Crystal; Symmetry; Theory; Remark; E_form [eV/atom]; experiment
trigonal InAl2Sb3; P3m1, No. 156; PBEsol+D3; doubtful: it includes the strain energy of another functional's geometry; -0.08; -
tetragonal NaTaO3; P4/mbm, No. 127; DFT (LDA); -; -3.06; NaTaO3 (orthorhombic perovskite, Pnma): formation enthalpy = -2.856 eV/atom (powder, 298 K, oxide melt solution calorimetry with thermochemical cycle)
monoclinic Cu3In2AlO6; C2/m, No. 12; MACE-MPA-0 (machine-learned potential); -; -1.54; -
CuAl2-type Ta2Ni; I4/mcm; DFT (PBE); -; -0.25; -
Ga3Al2InN6; P31m; DFT (r2SCAN); -; -0.88; -
orthorhombic Cs2SnGeBr3Cl3; Pmmm, No. 47; PET-OMat-S (machine-learned potential); -; -1.43; -
monoclinic GeSi5N8; Pm, No. 6; PW91; doubtful: it includes the strain energy of another functional's geometry; -0.93; -
Cs12Bi3Sb; Pm-3m; PET-OMAD-S+D3(BJ) (machine-learned potential); -; -0.47; -
CrFeAs; P4/nmm; SevenNet-0 (machine-learned potential); doubtful: it relaxed to a cell whose proportions differ from the given one's by over 8%; -0.19; -
orthorhombic ZrGe2SiO8; Pmmm, No. 47; DFT (r2SCAN); -; -2.36; -
tetragonal Mn2NiZn; P4/mmm, No. 123; DFT (PBE); doubtful: it includes the strain energy of another functional's geometry; -0.02; -
rutile SnO2; -; RPBE+D3; -; -1.63; formation enthalpy = -138.8 kcal/mol (rutile)